Formula, Space group, System, Method, Remark, Result, observed
Cd2MgS3, "P3m1, trigonal", (0001)-plane biaxial strain: -3%, HISS, -, calculated smallest direct gap 2.886 eV, -
lithium peroxide (LiO), "C2/m, monoclinic", -, DD-r2SCANH, -, calculated smallest direct gap 7.328 eV, "LiO (P63/mmc): optical gap 3.0 eV (powder, 295 K, UV/Vis diffuse reflectance)"
CaCdNaP, "F-43m, cubic", -, SCAN+rVV10, -, calculated smallest direct gap 0.161 eV, -
strontium aluminum niobate (Sr2AlNbO6), "Fm-3m, cubic", (111)-plane biaxial strain: +2%, HSE06, -, "calculated smallest direct gap 4.421 eV; energy relative to the unstrained cell 10.97 meV/atom; mean in-plane stress, positive in tension 7.574 GPa", -
silver lanthanum molybdate (LaAgMo2O8), "I-4, tetragonal", -, DD-RSH-CAM, -, calculated smallest direct gap 5.521 eV, -
CsI8Rb3, "Cm, monoclinic", -, HSE06, -, calculated smallest direct gap 1.757 eV, -
Cd2MgS4Zn, "Pm, monoclinic", -, RS-DDH, -, calculated smallest direct gap 3.188 eV, -
MgZn3S3Se, R3m, -, DD-RSH-CAM, -, calculated smallest direct gap 3.870 eV, -
Ag2BeGeS4, "I-4, tetragonal", -, HSE06, -, calculated smallest direct gap 2.699 eV, -
Al2In5Sb7, "I-4m2, tetragonal", -, r²SCAN, -, calculated smallest direct gap 0.521 eV, -
CaRuSe6Sr2, "I4/m, tetragonal", -, HSE06, doubtful, calculated smallest direct gap 1.347 eV, -
AuInZr, "F-43m, cubic", "-2.25% equibiaxial strain in (111), other strain components zero", GLLB-SC, -, calculated smallest direct gap 0.623 eV, -
molybdenum(VI) oxide (MoO3), "P63, hexagonal", (10-10)-plane biaxial strain: +2.4%, B1WC, -, calculated smallest direct gap 3.859 eV, "MoO3 (orthorhombic alpha-MoO3, Pnma): smallest direct gap 3.2 eV (nanostructure, diffuse reflectance spectroscopy)"
InGaAl2N4, P-42m, -, PBEsol, -, calculated smallest direct gap 1.870 eV, -
sodium hexafluorotantalate (NaTaF6), "P42/mcm, tetragonal", -, GW (G₀W₀@HSE06), -, calculated smallest direct gap 11.23 eV, -
Ga4AlAs3N2, C2, at 12 GPa, HSE06, -, calculated smallest direct gap 1.639 eV, -
KMg4Sb3, "P4/mmm, tetragonal", -, HSE06, -, calculated smallest direct gap 1.625 eV; hole mass (harmonic mean over directions) 0.468 m_e; elastic constant C11 63.98 GPa; elastic constant C12 8.50 GPa; elastic constant C13 8.16 GPa; elastic constant C33 34.79 GPa, -
Pt2S3Se3Zr, "Cm, monoclinic", -, HISS+SOC, -, calculated smallest direct gap 1.769 eV, -
GeHf2S4Se2, "Cm, monoclinic", under uniaxial strain of -0.5% in the [010] direction, r2SCAN+rVV10, -, calculated smallest direct gap 0.830 eV, -
Mg7HgO8, R-3m, -, HSE06, -, calculated smallest direct gap 2.677 eV, -
Ge5Si2Sn, "Cmm2, orthorhombic", -, HISS+SOC, -, calculated smallest direct gap 0.793 eV, -
gallium niobate (GaNbO4), "C2/m, monoclinic", (010)-plane biaxial strain: +1.5%, HSE06, -, "calculated smallest direct gap 5.531 eV; energy relative to the unstrained cell 5.140 meV/atom; mean in-plane stress, positive in tension 4.281 GPa", -
CdMgS3Zn, "R3m, rhombohedral", "+2% strain along the [11-20] axis, no transverse cell relaxation", HSE12s, -, calculated smallest direct gap 2.897 eV, -
HfPt2Se5Te, Cm, -, HSE06+D3(BJ), -, calculated smallest direct gap 0.726 eV; hole mass (harmonic mean over directions) 0.488 m_e, -
MgS5Zn4, "R3m, rhombohedral", -, B1WC, -, calculated smallest direct gap 3.297 eV, -
F6NiSr, "R-3m, rhombohedral", -, PBEsol+SOC, -, calculated smallest direct gap 1.436 eV, -
Al2GaN4Sc, "Cmmm, orthorhombic", (100)-plane biaxial strain: -1%, WC, -, calculated smallest direct gap 2.165 eV, -
Cl6Rb2S, "Fm-3m, cubic", "+1% strain along the [111] axis, no transverse cell relaxation", HSE06, -, calculated smallest direct gap 3.095 eV, -
AsBeGeP, "I212121, orthorhombic", -, DD-RSH-CAM, -, calculated smallest direct gap 1.745 eV, -
Cd2HgS5Zn2, "R3m, rhombohedral", -, r2SCAN+D3(BJ)+SOC, -, calculated smallest direct gap 1.111 eV, -
β-gallium(II) selenide, -, -, PBEsol+D3(BJ), -, calculated smallest direct gap 0.912 eV, "smallest direct gap 1.97 eV (powder, diffuse reflectance)"
Ag4OSe, "P4mm, tetragonal", -, r2SCAN+D3(BJ), doubtful: it relaxed to a cell whose proportions differ from the given one's by over 8%, calculated smallest direct gap 0.838 eV, -